C5H6ClNO4S2 (P21/c): calculated and measured properties

Volume
- calculated, r²SCAN+rVV10: 11.91 Å³/atom
- experiment: 12.52 Å³/atom (173 K, diffraction)